Computed values

When Ruddlesden-Popper Ba2ZrO4 (I4/mmm) is calculated with r²SCAN, the lowest optical phonon at the zone centre (negative if imaginary) is 82.54 cm⁻¹, the mean electronic relative permittivity is 4.152, the long-wavelength refractive index (mean over directions) is 2.038 and the birefringence (extraordinary less ordinary index) is 0.032.
When K2SnGeBr6 (R3) (keeping the Ag2SnGeBr6 lattice) is calculated with r²SCAN, the lowest optical phonon at the zone centre (negative if imaginary) is 32.93 cm⁻¹.
We ran GGA-PBEsol on InAl4P3As2 (R3m) (under 3 GPa pressure) and found that its lowest optical phonon at the zone centre (negative if imaginary) is 44.01 cm⁻¹, its mean electronic relative permittivity is 9.133, its long-wavelength refractive index (mean over directions) is 3.022 and its birefringence (extraordinary less ordinary index) is 0.022.
When AlB5N6 (P3m1) (+2.25% biaxial strain in the (0001) plane) is calculated with r²SCAN, the lowest optical phonon at the zone centre (negative if imaginary) is 164.8 cm⁻¹, the mean lattice thermal conductivity at 300 K is 133.8 W/(m K), the lattice thermal conductivity across the c axis at 300 K is 167.6 W/(m K) and the mean lattice thermal conductivity at 300 K with a single isotope of each element is 158.3 W/(m K).
We ran r²SCAN on Rb2ScCl5 (P4/mmm) and found that its lowest optical phonon at the zone centre (negative if imaginary) is 37.84 cm⁻¹, its mean electronic relative permittivity is 2.519, its long-wavelength refractive index (mean over directions) is 1.587 and its birefringence (extraordinary less ordinary index) is 0.038.
We ran vdW-DF3-opt2 on SiC2N4 (Pn-3m) and found that its lowest optical phonon at the zone centre (negative if imaginary) is -91.04 cm⁻¹.
We ran r2SCAN+D3(BJ)-ATM on half-Heusler TiPtGe (F-43m) (uniaxial strain ε = +1.5% along [110]) and found that its lowest optical phonon at the zone centre (negative if imaginary) is 194.1 cm⁻¹, its mean electronic relative permittivity is 17.45 and its long-wavelength refractive index (mean over directions) is 4.178.
When Mg2Sc6NO (Fm-3m) is calculated with GGA-PBEsol, the lowest optical phonon at the zone centre (negative if imaginary) is 79.16 cm⁻¹.
When LaO2 (P-1) is calculated with r²SCAN, the lowest optical phonon at the zone centre (negative if imaginary) is 64.44 cm⁻¹.
When ordered ZnS0.6Se0.4 (I-4m2) is calculated with r²SCAN, the lowest optical phonon at the zone centre (negative if imaginary) is 59.96 cm⁻¹, the mean electronic relative permittivity is 5.821, the long-wavelength refractive index (mean over directions) is 2.413 and the birefringence (extraordinary less ordinary index) is -0.007.
When iron diarsenide (I4/mcm) is calculated with HSE06, the lowest optical phonon at the zone centre (negative if imaginary) is 106.9 cm⁻¹.
We ran GGA-PBEsol on Zr2P2S (I4/mmm) and found that its lowest optical phonon at the zone centre (negative if imaginary) is 79.65 cm⁻¹.
When LaYSc2Au4Al4 (C2/m) is calculated with GGA-PBEsol, the lowest optical phonon at the zone centre (negative if imaginary) is 56.24 cm⁻¹.
When 3R-YCuO2 (uniaxial strain ε = -2% along [11-20]) is calculated with GGA-PBEsol, the lowest optical phonon at the zone centre (negative if imaginary) is 123.3 cm⁻¹, the mean electronic relative permittivity is 5.087 and the long-wavelength refractive index (mean over directions) is 2.255.
When Co3NiFe4 (Im-3m) is calculated with r²SCAN, the lowest optical phonon at the zone centre (negative if imaginary) is 124.8 cm⁻¹.
Experiment gives unstrained Ge3N4 (Fd-3m) a refractive index of 2.4 (Brillouin scattering combined with laser ultrasonics). When γ-germanium(IV) nitride (Fd-3m) (uniaxial strain ε = -1.5% along [111]) is calculated with r²SCAN, the lowest optical phonon at the zone centre (negative if imaginary) is 155.6 cm⁻¹, the mean electronic relative permittivity is 6.240, the long-wavelength refractive index (mean over directions) is 2.498 and the birefringence (extraordinary less ordinary index) is -0.031.
We ran r²SCAN on In3GaAs3Sb (Pm) (uniaxial strain ε = -0.75% along [001]) and found that its lowest optical phonon at the zone centre (negative if imaginary) is 36.06 cm⁻¹.
We ran GGA-PBEsol on Rb2InGaH4 (Amm2) and found that its lowest optical phonon at the zone centre (negative if imaginary) is 61.83 cm⁻¹.
When Ru2Ga2Ge (P-3m1) is calculated with HSE06, the lowest optical phonon at the zone centre (negative if imaginary) is 120.7 cm⁻¹.
We ran PBEsol+D3(BJ) on titanium monoselenide (P6_3/mmc) (uniaxial strain ε = +1% along [0001]) and found that its lowest optical phonon at the zone centre (negative if imaginary) is 182.8 cm⁻¹.
We ran r²SCAN on AgCu2Ga (P4/mmm) (keeping the RhCu2Ga lattice) (remark: doubtful: differences from other cells or methods may come from unequal k-meshes, smearings or other settings) and found that its lowest optical phonon at the zone centre (negative if imaginary) is 109.2 cm⁻¹.
Measurements on unstrained BaTiO3 (P4mm) find an electronic permittivity of 5.8 (from n squared) and a refractive index of 2.365 (at 546 nm). We ran r²SCAN on rhombohedral BTO (R3m) ((11-20)-plane biaxial strain: -0.8%) and found that its lowest optical phonon at the zone centre (negative if imaginary) is 169.9 cm⁻¹, its mean electronic relative permittivity is 5.357 and its long-wavelength refractive index (mean over directions) is 2.315.
We ran MACE-MPA-0 (machine-learned potential) on ZrNbCB (P4/mmm) and found that its lowest optical phonon at the zone centre (negative if imaginary) is 160.4 cm⁻¹.
We ran HSEsol on TiAu4Al (Cmmm) and found that its lowest optical phonon at the zone centre (negative if imaginary) is 35.83 cm⁻¹.